- Zr3Te4 (space group P63/m): r²SCAN+rVV10 highest plasma frequency of any direction 1.84 eV, ratio of the highest to the lowest plasma frequency 1.35
- Bi2Cd2Rb (space group I4/mmm): r²SCAN+rVV10 energy of formation -0.26 eV/atom
- TlSbS2 (space group C2/c): r2SCAN meta-GGA electron mass in the lightest direction 0.24 mₑ, electron mass in the heaviest direction 1.71 mₑ, density-of-states mass of the electrons 1.14 mₑ, electrons' distance to the next band at their edge 1.55 eV, electrons' least distance to the next band, among the states near their edge 0.29 eV, hole mass in the lightest direction 0.29 mₑ
- L11 AgPt (space group R-3m): DFT (PBEsol) phonon-limited resistivity at 300 K 3.7 μΩ cm
- ReMo2KTe3 (space group P21/m): r²SCAN+rVV10 highest plasma frequency of any direction 3.75 eV, difference between the highest and the lowest plasma frequency 3.37 eV
- ZrCuSiAs-type ZnLaAsO (space group P4/nmm): HSE06 hybrid DFT calculated least direct gap 1.35 eV, density 6.40 g/cm³, energy above competing phases -119 meV/atom; vs experimental value: band gap 1.5 eV (tetragonal ZrCuSiAs-type, quoted from earlier work)
- SnPb3BaS5 (space group R3m): r²SCAN+rVV10 mean electron mass 0.30 m_e
- Ruddlesden–Popper SnCs2I2Cl2: r²SCAN+rVV10 density-of-states mass of the electrons 0.76 mₑ, electron mass in the lightest direction 0.25 mₑ, electron mass in the heaviest direction 2.77 mₑ, electrons' distance to the next band at their edge 0.12 eV, density-of-states mass of the holes 0.85 mₑ, hole mass in the lightest direction 0.18 mₑ
- TeCl4 (space group I41/amd): time-dependent LDA main peak of electron energy loss by TDDFT 21.6 eV
- PdSb6 (space group R-3): r2SCAN meta-GGA energy of formation -0.06 eV/atom
- MoCaSrBaO6 (space group F-43m): HSE06 hybrid DFT net moment 0.00 μB/atom
- GaMoGe (space group I4mm): linear response in PBEsol electron-phonon coupling λ 0.49
- Ca2Na (space group P-3m1): r2SCAN meta-GGA net moment 0.00 μB/atom
- Cu3GaTe2I2 (space group P-4m2): HSE06 hybrid DFT volume 28.0 Å³/atom
- SnPbCl2 (space group R-3m): r²SCAN+rVV10 volume 41.9 Å³/atom
- rock-salt InSe: r²SCAN+rVV10 volume 24.8 Å³/atom